Formula & Symmetry & System & Functional & Remark & Volume per atom [Å³/atom] & measured \\
\hline
Al₃Au₂Y & #191 & - & r²SCAN+SOC & - & 18.5 & - \\
YGaAl3N5 & Imm2 & +1.5% biaxial strain in the (100) plane & r2SCAN meta-GGA & - & 12.2 & - \\
NaTl2AlF6 & Fm-3m & - & r2SCAN meta-GGA & - & 14.3 & - \\
AlN & Fm-3m & - & DFT (PBEsol) & - & 8.3 & AlN (P63mc): volume 10.43 Å³/atom (diffraction) \\
AlLuZn & #74 & - & r2SCAN meta-GGA & - & 18.4 & - \\
Br₅Fr₂MoO & #107 & - & DFT (PBEsol) & - & 34.1 & - \\
cesium hexafluoroaurate & #148 & - & r2SCAN meta-GGA & doubtful: two programs disagree under PBEsol & 17.8 & - \\
LuNOZn & #51 & - & rev-vdW-DF2 & - & 13.5 & - \\
Ge₂SrTe₃ & #164 & - & HSE06 hybrid DFT & - & 30.2 & - \\
AgCaGaMg & #216 & - & PET-OMAD-S (machine-learned potential) & - & 20.7 & - \\
Al₄In₂N₃P₃ & #8 & - & PET-MAD-S 1.6 (machine-learned potential) & - & 16.5 & - \\
NaLi2F3 & I4/mmm & - & HSE06 hybrid DFT & - & 10.6 & - \\
S₃TeZn₄ & #160 & - & HISS+SOC & - & 21.7 & - \\
AlInN₃Sc & #164 & - & r2SCAN meta-GGA & - & 10.7 & - \\
rhombohedral potassium niobate & - & biaxial ε_∥ = +0.5%, (101̄0) plane & DFT (PBEsol) & - & 12.9 & unstrained KNbO3 (P4mm): volume 12.98 Å³/atom (diffraction) \\
Co₂LiSi & #225 & - & HISS & - & 9.6 & - \\
F₆FeNb & #225 & biaxial ε_∥ = +1%, (001) plane & PET-OMat-S (machine-learned potential) & - & 17.4 & unstrained F6FeNb (R-3): volume 14.85 Å³/atom (diffraction) \\
LaCeTiAlO6 & R3 & - & HISS & - & 11.5 & - \\
lithium aluminum selenide & #164 & - & PET-OMAD-S (machine-learned potential) & - & 18.3 & - \\
Bi₂Cu₂Zr & #164 & - & r2SCAN meta-GGA & - & 24.1 & - \\
AuCuPdSn & #119 & - & MACE-MPA-0 (machine-learned potential) & - & 16.7 & - \\
Ag₂Bi₂Na₃Rb & #6 & - & DFT-LDA & - & 28.2 & - \\
CaF₆MgRb₂ & #225 & at 4.5 gigapascals & r2SCAN meta-GGA & - & 14.4 & - \\
GaI₄In₂Na & #10 & ε_[001] = +0.75%, uniaxial & rev-vdW-DF2 & - & 38.6 & - \\
Cu₂MgS₄Si & #121 & biaxial ε_∥ = +1.5%, (001) plane & DFT (PBEsol) & - & 18.4 & unstrained Cu2MgS4Si (Pmn21): volume 18.83 Å³/atom (293 K, diffraction) \\
AgBr₂Cl₄Fr₂Sb & #139 & - & optB86b-vdW & - & 32.0 & - \\
silver(I) fluoride & #194 & biaxial ε_∥ = +1.2%, (0001) plane & DFT (PBEsol) & - & 13.8 & unstrained AgF (Fm-3m): volume 14.89 Å³/atom (diffraction) \\
NiSbTi & #186 & - & r2SCAN meta-GGA & - & 16.7 & NiSbTi (F-43m): volume 16.87 Å³/atom (diffraction) \\
tungsten digermanide & #139 & biaxial ε_∥ = +2%, (001) plane & HSE06 hybrid DFT & - & 15.4 & - \\
AlB₅N₆ & #156 & biaxial ε_∥ = +2.25%, (0001) plane & r2SCAN meta-GGA & - & 6.9 & - \\
AsAuTe₄ & #12 & - & r2SCAN meta-GGA & - & 27.0 & - \\
Au₃GaSr₂ & #25 & - & r2SCAN meta-GGA & - & 25.2 & - \\